Calculated properties

[PET-OMAD-S (machine-learned potential)] Nb2W3 (R-3m): elastic constant C44 = 83.31 GPa, Voigt-Reuss-Hill Poisson ratio ν_VRH = 0.346, polycrystalline longitudinal sound velocity = 4.763 km s⁻¹, aggregate shear-wave velocity V_S = 2.312 km s⁻¹, Θ_D (elastic) = 304.8 K
[Stillinger-Weber (force field)] HgZn7S6Se2 (P3m1): elastic constant C44 = 26.60 GPa, Voigt-Reuss-Hill Poisson ratio ν_VRH = 0.343, polycrystalline longitudinal sound velocity = 4.949 km s⁻¹, aggregate shear-wave velocity V_S = 2.419 km s⁻¹, Θ_D (elastic) = 292.1 K
[SevenNet-l3i5 (machine-learned potential)] Cu3CoPtNi intermetallic (P4mm): elastic constant C44 = 101.3 GPa, Voigt-Reuss-Hill Poisson ratio ν_VRH = 0.365, polycrystalline longitudinal sound velocity = 4.442 km s⁻¹, aggregate shear-wave velocity V_S = 2.049 km s⁻¹, Θ_D (elastic) = 298.0 K
[MACE-MPA-0 (machine-learned potential)] CeCu2BiO2Se2 (P4mm): elastic constant C44 = 15.39 GPa, Voigt-Reuss-Hill Poisson ratio ν_VRH = 0.325, polycrystalline longitudinal sound velocity = 3.571 km s⁻¹, aggregate shear-wave velocity V_S = 1.819 km s⁻¹, Θ_D (elastic) = 232.6 K
[DFT-PBEsol] MnFe3Pt12 intermetallic (Im-3m) (remark: not the ground state): elastic constant C44 = 125.2 GPa, largest local spin magnetic moment μ_spin = 3.816 μB, Voigt-Reuss-Hill Poisson ratio ν_VRH = 0.325, polycrystalline longitudinal sound velocity = 4.589 km s⁻¹, aggregate shear-wave velocity V_S = 2.339 km s⁻¹, Θ_D (elastic) = 320.6 K
[rigid-ion Morse (force field)] Ca2Sc2O5 (calcium scandium oxide) (P4/mmm): elastic constant C44 = 23.98 GPa, Voigt-Reuss-Hill Poisson ratio ν_VRH = 0.329, polycrystalline longitudinal sound velocity = 7.837 km s⁻¹, aggregate shear-wave velocity V_S = 3.955 km s⁻¹, Θ_D (elastic) = 549.5 K
[DFT-r2SCAN] MgScTa intermetallic (I4mm), on the lattice of MgScZr: elastic constant C44 = 60.30 GPa
[PET-MAD-S 1.6 (machine-learned potential)] B7N5P2 (I-4m2): elastic constant C44 = 311.1 GPa, Voigt-Reuss-Hill Poisson ratio ν_VRH = 0.169, empirical Vickers hardness estimate = 34.08 GPa, polycrystalline longitudinal sound velocity = 12.95 km s⁻¹, aggregate shear-wave velocity V_S = 8.174 km s⁻¹, Θ_D (elastic) = 1381 K
[SevenNet-l3i5 (machine-learned potential)] Rh8Au intermetallic (I4/mmm): elastic constant C44 = 118.4 GPa, Voigt-Reuss-Hill Poisson ratio ν_VRH = 0.350, polycrystalline longitudinal sound velocity = 5.232 km s⁻¹, aggregate shear-wave velocity V_S = 2.513 km s⁻¹, Θ_D (elastic) = 344.0 K
[EAM (force field)] NiCo6Ag intermetallic (P4/mmm): elastic constant C44 = 87.45 GPa, Voigt-Reuss-Hill Poisson ratio ν_VRH = 0.347, polycrystalline longitudinal sound velocity = 5.107 km s⁻¹, aggregate shear-wave velocity V_S = 2.473 km s⁻¹, Θ_D (elastic) = 361.5 K
[PET-OMAD-S (machine-learned potential)] Zn2PbTe4 (zinc lead telluride) (I-42m): elastic constant C44 = 20.43 GPa, Voigt-Reuss-Hill Poisson ratio ν_VRH = 0.306, polycrystalline longitudinal sound velocity = 2.881 km s⁻¹, aggregate shear-wave velocity V_S = 1.524 km s⁻¹, Θ_D (elastic) = 161.8 K
[DFT-r2SCAN] Ti7FeN2 (titanium iron nitride) (Fm-3m) (remark: not the ground state): elastic constant C44 = 104.0 GPa, largest local spin magnetic moment μ_spin = 2.921 μB, Voigt-Reuss-Hill Poisson ratio ν_VRH = 0.254, polycrystalline longitudinal sound velocity = 7.812 km s⁻¹, aggregate shear-wave velocity V_S = 4.490 km s⁻¹, Θ_D (elastic) = 616.0 K
[PET-OMAD-S (machine-learned potential)] ScTaZn4 intermetallic (P6_3mc): elastic constant C44 = 58.08 GPa, Voigt-Reuss-Hill Poisson ratio ν_VRH = 0.282, polycrystalline longitudinal sound velocity = 4.720 km s⁻¹, aggregate shear-wave velocity V_S = 2.602 km s⁻¹, Θ_D (elastic) = 349.2 K
[PET-OMat-S (machine-learned potential)] ZnSb2O6 (P-31m): elastic constant C44 = 33.39 GPa, Voigt-Reuss-Hill Poisson ratio ν_VRH = 0.320, polycrystalline longitudinal sound velocity = 5.474 km s⁻¹, aggregate shear-wave velocity V_S = 2.818 km s⁻¹, Θ_D (elastic) = 408.3 K; vs expt.: ZnSb2O6 (tetragonal trirutile, P42/mnm): Debye temperature 539 K (ceramic, calorimetric, heat capacity)
[PET-OMat-S (machine-learned potential)] Pd9Ni2Au intermetallic (P4/mmm): elastic constant C44 = 72.69 GPa, Voigt-Reuss-Hill Poisson ratio ν_VRH = 0.371, polycrystalline longitudinal sound velocity = 4.287 km s⁻¹, aggregate shear-wave velocity V_S = 1.943 km s⁻¹, Θ_D (elastic) = 265.3 K
[SevenNet-0 (machine-learned potential)] Au4Ag5 (I4/mmm): elastic constant C44 = 14.16 GPa, Voigt-Reuss-Hill Poisson ratio ν_VRH = 0.443, polycrystalline longitudinal sound velocity = 3.035 km s⁻¹, aggregate shear-wave velocity V_S = 0.971 km s⁻¹, Θ_D (elastic) = 125.4 K